First-principles data

| Crystal | Space group | Case | Theory | Remark | Result | measured |
|---|---|---|---|---|---|---|
| RbMoO3 | Pm-3m | - | r²SCAN+rVV10 | - | modulus of elasticity in shear 138 GPa; elastic modulus (E) 338 GPa | - |
| (001) BeSiAs2 surface | P-4m2 | - | r²SCAN | - | surface formation energy 1.04 J/m^2 | - |
| CaLu2ZrTe6 | C2/m | start: r²SCAN, carriers: electrons | G0W0@r²SCAN, with spin-orbit coupling where it matters, averaged at 300 K, over all directions | - | average electron effective mass (G0W0) 0.53 mₑ | - |
| Sr3B3N4SCl | Cmc21 | - | r²SCAN+rVV10 | - | V/N 17.5 Å³/atom | - |
| V2W4O17 | P2/m | - | r²SCAN | - | calculated smallest direct gap 2.22 eV | - |
| rock-salt BeO | - | - | r²SCAN | - | calculated band gap 9.49 eV | BeO (P63mc): band gap = 10.6 eV |
| In2SbAs | P-4m2 | - | r²SCAN+rVV10 | - | formation energy -0.26 eV atom⁻¹ | - |
| LiTiAl6 | P4/mmm | - | r²SCAN | - | modulus of elasticity in shear 62 GPa; elastic modulus (E) 153 GPa | - |
| KNaCu2TeS | Pmmn | - | r²SCANh | - | calculated band gap 2.30 eV | - |
| Zn2NiO4 | P4122 | gap: HSE06, wavelength: 589, thickness: 500 | r²SCAN with independent particles and HSE06's gap | - | polarization-dependent absorption edge shift 0.05 eV; abs. coeff. (589 nm) 0.00 per μm; theoretical maximum solar cell efficiency for a film 500 nm thick 14.8 %; ion-clamped dielectric constant within the independent-particle approximation (IPA) 7.23 | - |
| γ-FeO(OH) | Cmc21 | element: Li | r²SCAN+U | - | mean lithium binding energy at interstitial sites 1.86 eV; average open-circuit voltage (OCV) for Li insertion 1.86 V; ΔV/V0 on Li insertion 3.9 %; inserted Li per f.u. 0.5; energy above competing phases after full Li insertion 54 meV atom⁻¹ | - |
| TlLa16Ir15O48 | P-1 | - | r²SCANh | - | formation energy -2.27 eV atom⁻¹ | - |
| ScNiB4 | I4/mmm | - | r²SCAN | - | V/N 9.3 Å³/atom | ScNiB4 (Pbam): volume = 8.84 Å³/atom (diffraction) |
| GaAlSeS2 | P3c1 | - | r²SCAN+rVV10 | - | ρ 3.74 g/cm^3; signed distance to the hull of all other phases (positive above) 33 meV atom⁻¹; E_coh 4.09 eV atom⁻¹ | - |
| CaMg3(TeO3)4 | P-1 | - | r²SCAN | - | V/N 12.9 Å³/atom | - |
| CuAlS2 | Pna21 | - | r²SCAN+rVV10 | - | net magnetization 0.00 μB/atom | - |
| (110) Zn16SiTe15 surface | I-43m | - | r²SCAN | on the Zn4SiTe3 side of (110), next to Si | dissociative adsorption barrier of gas-phase CH4 (r2SCAN) 0.47 eV; energy barrier for CH4 dissociation from the molecularly adsorbed state (r²SCAN) 0.61 eV; r2SCAN TS energy for CH4 dissociation relative to the gas-phase molecule and clean surface 0.47 eV | - |
| ordered Hf0.5Zr0.5N | P4/mmm | - | r²SCAN | - | modulus of elasticity in shear 163 GPa; elastic modulus (E) 409 GPa | - |
| CuAl2VN4 | I-42m | - | r²SCAN | - | V/N 10.7 Å³/atom | - |
| ThPI | R-3m | - | HSE06 | - | calculated band gap 1.79 eV | - |
| Y3C2 | P-3m1 | - | r²SCAN+rVV10 | - | formation energy -0.43 eV atom⁻¹ | - |
| NdAsO3 | Pnma | - | r²SCAN, of the electrons alone, at long wavelengths | - | double refraction 0.100; index of refraction (n) 2.014 | - |
| Zn2AlSiPSe4 | C222 | - | r²SCAN | - | net magnetization 0.00 μB/atom | - |
| (0001) Tc3Co surface | P63/mmc | spin polarisation off | r²SCAN | - | workfunction 4.75 eV | - |
| ordered Hf0.5Zr0.5O2 | P21/c | - | r²SCAN | without LO-TO splitting | top zone-centre optical mode 786 cm^-1 | - |
| (010) BaTi3O7 surface | P21/m | - | r²SCAN | - | ionization energy 6.03 eV | - |
| TlTaF6 | R-3m | - | r²SCAN | - | calculated smallest direct gap 5.51 eV | - |
| Rb3MoO5 | I4/mcm | - | r²SCAN+U | - | K0 26 GPa | - |
| Rh5AgSn2 | I41/amd | - | r²SCAN | - | K0 197 GPa | - |
| Li2B5C2N3 | C2221 | - | r²SCAN | - | modulus of elasticity in shear 94 GPa; elastic modulus (E) 226 GPa | - |
| Ti7B4C5 | R-3m | interstitial H | r²SCAN | - | total magnetic moment of the cell with one extra H atom relative to the pristine cell 0.00 μB | - |
| (10-1) Cs2KHgInTeS3 surface | P21/c | - | r²SCAN | - | ionization energy 4.49 eV | - |